First-principles data

1. ordered Al₀.₇₅In₀.₂₅P (space group Amm2, #38), [100] axis strained uniaxially by +0.75%: GFN1-xTB (tight binding) atomic volume 22.8 A^3/atom
2. zircon-type TmVO₄, [110] axis strained uniaxially by +2%: PBE mean transverse strain ε_trans -0.778 %
3. CuAu-ordered GaP₀.₅As₀.₅, [001] axis strained uniaxially by +0.5%: PBE atomic volume 22.6 A^3/atom
4. Ru, +0.75% biaxial strain parallel to (10-10): r2SCAN atomic volume 13.7 A^3/atom [measured: unstrained Ru (P63/mmc): volume = 13.57 Å³/atom (diffraction)]
5. In2AlGaO6 (space group R3): HSE06@PBE calculated band gap 3.38 eV
6. SnSTe (space group R3m, #160): PBE formation energy 0.00 eV/atom
7. BaSrGe₂S₆ (space group P-6m2, #187): PBE formation energy -0.86 eV/atom
8. Tl2O, sheet, -3% biaxial strain in its plane: PBE energy relative to the unstrained structure 9.049 meV/atom, mean in-plane stress (σxx + σyy)/2 (negative in compression) -1.384 N/m
9. rutile-type WO₂: PBE (remark: doubtful) N(E) within ~0.2 eV of EF 0.249 states/eV per atom
10. TaSiC₂ (space group P3m1, #156), ordered P3m1 structure with 25% unlike-atom pairs: PBEsol formation energy 0.01 eV/atom
11. intermetallic HfMo₂ (space group Fd-3m, #227): r2SCAN N(E) within ~0.2 eV of EF 0.489 states/eV per atom
12. ordered CdS₀.₆₂₅Se₀.₃₇₅ (space group Pm, #6), [001] axis strained uniaxially by +1%: LDA maximum first-shell bond length around selenium 2.616 Å, mean transverse strain ε_trans -0.373 %